Simulation summary

- N1 Sc2 Sn1 (R-3m): SevenNet-l3i5 (machine-learned potential) V/N 17 A^3/atom
- HfZrCoSi2 (C2/m): r2SCAN+rVV10 V/N 16 A^3/atom
- FeAl6Si2 (P-62m): MACE-MPA-0 (machine-learned potential) V/N 15 A^3/atom
- Si6 Ta1 Ti2 (C222): r²SCAN V/N 14 A^3/atom
- Ca1 La1 (P4/nmm): GGA-PBEsol V/N 37 A^3/atom
- Pt1 S6 Sn2 (C2/m): MACE-MPA-0+D3(BJ) (machine-learned potential) V/N 21 A^3/atom
- Co3 Cu3 Pt2 (C222): r²SCAN V/N 12 A^3/atom
- C8 Hf1 Mo2 Ta1 Zr4 (C2/m): SevenNet-0 (machine-learned potential) V/N 12 A^3/atom
- BaCaScTaO6 (F-43m): r²SCAN V/N 13 A^3/atom
- CoPt (P-3m1): GGA-PBEsol V/N 13 A^3/atom; vs measured: CoPt (P4/mmm): volume = 13.34 Å³/atom (diffraction)
- Al4 Mn1 Pd3 (P4/mmm): GGA-PBEsol V/N 14 A^3/atom
- Hf4 Mn1 (I4/m): r2SCAN+rVV10 V/N 19 A^3/atom
- Al2 Ge1 O5 (Cmcm): MACE-MPA-0+D3(BJ) (machine-learned potential) V/N 10 A^3/atom
- Rh (R-3m): r²SCAN V/N 14 A^3/atom; vs measured: Rh (Fm-3m): volume = 13.75 Å³/atom (diffraction)
- beta-Sb2O3: GGA-PBEsol V/N 16 A^3/atom; vs measured: volume = 16.50 Å³/atom (diffraction)
- AgAuB2O4 (C2): rev-vdW-DF2 V/N 13 A^3/atom